r²SCAN predicts that CeCrOsO6 (space group P312) has a magnetisation μ0M in r2SCAN of 0.00 T.
r2SCAN+U predicts that Mn3HF5 (space group Pmn2_1) has a bulk modulus of 82 GPa.
r²SCAN gives CoPd2Se2 (space group Ibam) a density of 8.91 g/cm³, an energy above competing phases of 62 meV/atom, a cohesive energy of 3.85 eV/atom and a states at Fermi level of 0.48 per eV per atom.
r2SCAN+U predicts that Li2NiCoO4 (space group P-1) has a formation energy of -1.6 eV per atom.
r2SCAN+rVV10 predicts that KNaCaBr4 (space group Imma) has a volume of 35 Å³ per atom.
HSE predicts that BaAuSb (space group P6_3/mmc) has a volume of 31 Å³ per atom. In the lab, it shows a volume of 30.23 Å³/atom (diffraction).
r2SCAN+U gives Rb3W2F9 (space group R3m) a volume of 17 Å³ per atom.
GGA-PBE gives LiSr2NpO6 (space group P2_1/c) a formation energy of -2.7 eV per atom.
HSE predicts that Tl2Ag2HfSe4 (space group C2/m) has a calculated least direct gap of 1.10 eV.
r2SCAN+rVV10 predicts that BeSnF4 (space group P2_1/m) has a volume of 14 Å³ per atom.
G0W0 from r2SCAN, before the exciton gives CaSiF6 (space group Fm-3m) a calculated band gap by G0W0, before the exciton of 12.73 eV.
r2SCAN+rVV10 predicts that HgIn2SeS3 (space group R-3m) has a net magnetic moment of 0.0 μB per atom.
r2SCAN+rVV10 predicts that IrSiTe3 (space group R-3) has a volume of 27 Å³ per atom.
r²SCAN gives colquiriite-type LiCaCoF6 a net magnetic moment of 0.0 μB per atom.
r²SCAN predicts that Pd5Ag2ZnSn2 (space group R-3m) has a shear modulus of 27 GPa and a Young's modulus of 76 GPa.
HSE predicts that Ac2SeS2 (space group Pnma) has a calculated band gap of 1.9 eV.
HSE gives CsLiMn2As2 (space group P4mm) a formation energy of -0.6 eV per atom.
r2SCAN+U gives K2MnO3 (space group P-1) a largest atomic moment of 2.64 μB, a magnetisation of 0.00 T and a lead of parallel spins over the best other order of -64.6 meV per magnetic atom.
PBEsol+DMFT at 600 K, paramagnetic predicts that MnHPO4 (space group Cc) (double counting: following, kelvin: 600) has a gap of the paramagnet by DMFT of 5.7 eV, a paramagnet's largest lasting local moment along one axis by DMFT of 4.9 μB and a largest instantaneous local moment along one axis by DMFT of 4.89 μB.
r²SCAN predicts that LuRe2 (space group Fd-3m) has a volume of 18 Å³ per atom.
r2SCAN+D4 gives Si4(NH3)H3NBr8 (space group P1) (no spin) a volume of 25 Å³ per atom.
r²SCAN gives KTi4C2O3 (space group R-3m) a volume of 11 Å³ per atom.
PBE0 predicts that cubic perovskite CsZnF3 has a formation energy of -2.6 eV per atom.
GGA-PBE gives SmRu3 (space group Pm-3m) (remark: 4f moments left out) a net magnetic moment of 0.0 μB per atom.
r2SCAN+rVV10 predicts that Cr2S2ICl (space group Pmm2) has a formation energy of -1.1 eV per atom.
HSEsol gives HfBr2Cl (space group Amm2) a calculated band gap of 0.8 eV.
r2SCAN+U gives Fe2(SO4)2(OH)·H2O (space group P1) a net magnetic moment of 0.0 μB per atom.
r²SCAN gives TaWRe (space group P4mm) a calculated band gap of 0.0 eV.
HSE predicts that SiNBr (space group Pca21) has a calculated band gap of 5.7 eV.
GGA-PBE predicts that Pb2HfO4 (space group P2_1/c) has a net magnetic moment of 0.0 μB per atom.
r²SCAN predicts that MgBe2O3 (space group Pbcn) has a density of 3.06 g/cm³, an energy above competing phases of 65 meV/atom and a cohesive energy of 5.88 eV/atom.
GGA-PBE gives YAlF6 (space group Imma) a formation energy of -3.8 eV per atom.